DFT results

r²SCAN+D3(BJ) predicts that NiS2 in P63mc (-2.4% uniaxial strain along [11-20]) has a volume of 16.0 Å³/atom. In the lab, unstrained NiS2 (Pa-3) shows a volume of 15.24 Å³/atom (135 K, diffraction).
MS-PBEl gives La<sub>3</sub>Cu<sub>3</sub>Sb<sub>4</sub> in I-43d (at 6 GPa) a volume of 22.1 Å³/atom.
AM05 gives Pt5AuP in P4/mmm a density of states within about 0.2 eV of the Fermi level of 0.687 states/eV per atom.
TPSSh predicts that Mg<sub>2</sub>CdZnTe<sub>4</sub> in Cm (-1.5% uniaxial strain along [001]) has a theoretical smallest direct gap of 2.197 eV.
LDA gives niobium ditelluride in Fmm2 a volume of 25.1 Å³/atom. Experimentally, NbTe2 (C2/m) has a volume of 26.20 Å³/atom (diffraction).
r2SCAN predicts that In<sub>5</sub>Ga<sub>3</sub>As<sub>5</sub>Sb<sub>3</sub> in R3m has a lattice constant a of 4.325 Å, a lattice constant c of 85.37 Å, a density of 5.486 g/cm³ and a mean distance to the nearest neighbour of 2.611 Å.
HSE06 gives Mg<sub>4</sub>Zr<sub>4</sub>NiPd<sub>7</sub> in Cm a density of states within about 0.4 eV of the Fermi level of 0.518 states/eV per atom.
SCAN0 gives C4H10 in P21/c a theoretical smallest direct gap of 9.541 eV.
PBEsol gives CdTaNi2 in P4/mmm a lowest optical phonon at the zone centre (negative if imaginary) of 90.40 cm⁻¹.
r2SCAN gives Ti2Pt3 in Cmcm (+1.6% uniaxial strain along [001]) a longest distance from Pt to its first shell of neighbours of 3.120 Å and a mean transverse strain of -0.427 %.
SevenNet-l3i5 (machine-learned potential) gives LiCuPb<sub>2</sub>Cl<sub>6</sub> in R3 a volume of 27.9 Å³/atom.
HSEsol gives Cs<sub>4</sub>Au<sub>2</sub>PSb in Amm2 a theoretical smallest direct gap of 1.577 eV.
SevenNet-0 (machine-learned potential) predicts that HfZr<sub>5</sub>S<sub>6</sub> in P-62m has a lowest optical phonon at the zone centre (negative if imaginary) of -99.84 cm⁻¹.
PBEsol+D3(BJ) predicts that ZnPbHg<sub>6</sub>S<sub>8</sub> in Pm has a theoretical band gap of 0.20 eV.
r2SCAN gives TaTi<sub>3</sub>Si<sub>4</sub>C<sub>8</sub> in R3m (at 2 GPa) a density of states within about 0.4 eV of the Fermi level of 0.163 states/eV per atom.
r2SCAN predicts that Fe<sub>2</sub>PtNiSi<sub>4</sub> in Amm2 has a density of states within about 0.2 eV of the Fermi level of 0.437 states/eV per atom, a spin polarisation near the Fermi level of -63.32 % and a largest spin moment on one atom of 1.658 μB.